Br₈Cd₂GeSn (No. 2) / vdW-DF2 / me* 0.52 mₑ
Cu₂GeO₄ (No. 70), +2% (110) biaxial strain, out-of-plane dimension fixed / r2SCAN meta-GGA / maximum atom-resolved spin moment 0.681 μ_B / E_strain 6.870 meV/atom / average in-plane stress (tensile positive) 4.896 GPa [expt.: Cu2GeO4 (I41/amd): ordered moment 0.89 μB (for Cu, roughly, at 2 K, by neutron diffraction, on a powder)]
HSe₂Y (No. 11) / vdW-DF2 / V/N 26.4 A^3/atom
Bi₄Sc₇Zr (No. 121), using the ZrSc₇Sb₄ cell parameters / WC / density of states N(E) averaged over approximately EF ± 0.4 eV 0.866 states/eV per atom
GaTi₅ (No. 65), uniaxially strained by +1% along [001] / r2SCAN meta-GGA / unit-cell parameter a 4.019 Å / lattice constant b 12.24 Å / lattice parameter c 4.046 Å / ρ 5.155 g/cc / average nearest-neighbour interatomic distance 2.848 Å / d_min(Ti–first shell) 2.845 Å
Mn₄S₂Te₃Zn (No. 160), using the ZnCd₄S₂Te₃ cell parameters / DFT-LDA / density of states N(E) averaged over approximately EF ± 0.2 eV 0.494 states/eV per atom / spin polarization near EF -67.07 % / maximum atom-resolved spin moment 4.397 μ_B
Y4Ge2N (I4/mmm) / r2SCAN+SOC / V/N 22.8 A^3/atom
CuIr (No. 166) / DFT (PBEsol) / V/N 13.0 A^3/atom